When Cu3Sc3SiSe8 [P-4] ((001)-plane biaxial strain: -3.6%, cell clamped out of plane) is calculated with r2SCAN meta-GGA (remark: without LO-TO splitting), the top zone-centre optical mode is 425 cm⁻¹. We ran PET-OMat-S (machine-learned potential) on InAl2N3 [P-3m1] (+0.8% [11-20] uniaxial strain) and found that its E_strain is 0.675 meV/atom and its uniaxial stress (tension positive) is 2.712 GPa. We ran AM05 on wurtzite ZnTe [P6_3mc] and found that its atomic volume is 29.3 Å3/atom. Experiment gives it a volume of 27.59 Å³/atom (diffraction). We ran rVV10 on 1T-TiTe2 (+1% [1-100] uniaxial strain) (remark: without LO-TO splitting) and found that its top zone-centre optical mode is 249 cm⁻¹. When TlNaTeBr4Cl2 [C2] (at the lattice parameters of KNaTeBr4Cl2) is calculated with HSE12, the calculated VBM–CBM gap is 3.04 eV. When SbSO [I4/mmm] is calculated with DFT-LDA, the N(E) within ~0.4 eV of EF is 0.124 states/eV per atom and the frequency of the highest optical mode at Γ in the computed cell is 524.2 cm⁻¹. When Ba3OS2 [P-3m1] (+1.6% [1-100] uniaxial strain) is calculated with HSE06 hybrid DFT, the cell length a is 4.345 Å, the c is 10.63 Å, the density is 4.758 g/cc, the mean nearest-neighbour distance is 3.000 Å, the distance from sulfur to the closest atom in its first coordination shell is 3.143 Å and the longest S–X distance (X = first-shell neighbor) is 3.157 Å. When AlB4N5 [R3m] is calculated with r2SCAN meta-GGA, the cell length a is 2.670 Å, the c is 32.84 Å, the density is 3.447 g/cc and the mean nearest-neighbour distance is 1.568 Å.